| formula | space group | system | observed | theory | remark | result |
|---|---|---|---|---|---|---|
| WMoSe2Te2 | P-6m2 | - | - | GGA-PBE | - | hole conductivity effective mass (directional harmonic mean) 0.615 m0 |
| WSn2 | P6222 | - | - | GGA-PBEsol | - | C44 66.00 GPa; ν_VRH 0.282; longitudinal sound velocity vl (polycrystalline) 4.506 km s⁻¹; polycrystalline shear wave velocity 2.484 km s⁻¹; Debye characteristic temperature from elastic data 307.9 K |
| AuPd2NiSi4 | Pm | - | - | GGA-PBEsol | - | mean distance d_avg of the 10 nearest atoms from the Au site 2.709 angstrom |
| In2GaAlO6 | Cm | +4.5% biaxial strain in the (001) plane | - | HSE06@PBE | - | theoretical bandgap energy 2.9 eV |
| Y3Sc4N7 | C2/m | - | - | r²SCAN | - | length of lattice vector a 14.48 angstrom; cell parameter along the b axis 3.303 angstrom; c 8.119 angstrom; crystallographic density Dx 5.027 g/cm^3; mean NN distance 2.295 angstrom; angle β between the conventional lattice vectors a and c 112.1 degrees |
| cristobalite-type GeO2 | P41212 | - | GeO2 (P42/mnm): volume = 9.21 Å³/atom (diffraction) | GGA-PBEsol | - | average volume per atom 15 Å³/atom |
| Ru3Co | Pmm2 | keeping the Ru3Ir lattice | - | DFT-LDA | doubtful | average Fermi velocity 3.293 10⁵ m/s |
| β-Ga2Se3 | Cc | - | volume = 24.56 Å³/atom (diffraction) | PET-MAD-S 1.6 (machine-learned potential) | - | average volume per atom 25 Å³/atom |
| Sr2ZrTiO6 | Amm2 | - | - | HSE | - | theoretical bandgap energy 4.4 eV |
| ThPt2 | Fd-3m | - | - | r²SCAN | - | average volume per atom 20 Å³/atom |
| WMoN2 | Cc | +1.5% biaxial strain in the (010) plane, other dimensions held | - | MACE-MPA-0 (machine-learned potential) | doubtful | total energy per atom referenced to zero strain 14.23 meV atom⁻¹; direction-averaged in-plane stress σip (positive for tension) 14.58 GPa |
| Al3NiN | Pm-3m | - | - | GGA-PBEsol | - | crystallographic density Dx 4.352 g/cm^3; mean NN distance 2.103 angstrom; length of lattice vector a 3.885 angstrom; mean distance d_avg of the 2 nearest atoms from the Al site 1.942 angstrom |
| PbSnTe2 | P4/mmm | - | Pb0.50Sn0.50Te (alloy, NaCl structure, Fm-3m): Debye temperature = 181.7 K (from elastic constants, from room-temperature elastic constants) | DFT-LDA | doubtful | C44 18.98 GPa; ν_VRH 0.226; longitudinal sound velocity vl (polycrystalline) 3.473 km s⁻¹; polycrystalline shear wave velocity 2.067 km s⁻¹; Debye characteristic temperature from elastic data 216.2 K |
| Li4Cd2SnGeS8 | Pm | at a pressure of 0.5 GPa | - | r²SCAN | - | longest Ge–neighbour distance in the first coordination sphere 2.228 angstrom; ΔV/V -1.183 % |
| Ni3TeO6 | R3 | - | volume = 10.37 Å³/atom (292 K, diffraction) | r²SCAN | not the ground state | average volume per atom 10 Å³/atom |
| KNa2Cl3 | Immm | - | - | GW (G₀W₀@PBE) | - | theoretical bandgap energy 7.8 eV |
| TaNbC2 | P4/mmm | uniaxial [110] strain of +0.75% | - | GGA-PBEsol | - | average volume per atom 11 Å³/atom |
| B20 MnSi | P213 | - | volume = 11.82 Å³/atom (diffraction) | MACE-MPA-0 (machine-learned potential) | - | average volume per atom 12 Å³/atom |
| Mg2SSe | R3m | - | - | GGA-PBE | - | theoretical bandgap energy 2.7 eV |
| LuGa2AlO6 | R3 | R3 site ordering, fraction of unlike pairs = 54% | - | GGA-PBE | - | energy per atom referenced to the R3-ordered phase with 46% unlike pairs -1.229 meV atom⁻¹ |
| zinc-blende BP | F-43m | - | volume = 11.68 Å³/atom (diffraction) | CHGNet 0.3.0 (machine-learned potential) | - | average volume per atom 12 Å³/atom |
| Mg3Ag13 | P4mm | - | - | revPBE+D3(BJ) | doubtful: it includes the strain energy of another functional's geometry | formation energy from the elements -0.1 eV per atom |
| V3CrO8 | Cmmm | +1.5% biaxial strain in the (001) plane | - | optB86b-vdW | - | magnetic moment per atom 0.4 μ_B/atom |
| Zn2Cd3S4Te | I-4m2 | - | - | PET-OMat-S (machine-learned potential) | - | lowest zone-center optical phonon frequency (negative if imaginary) 31.17 cm-1 |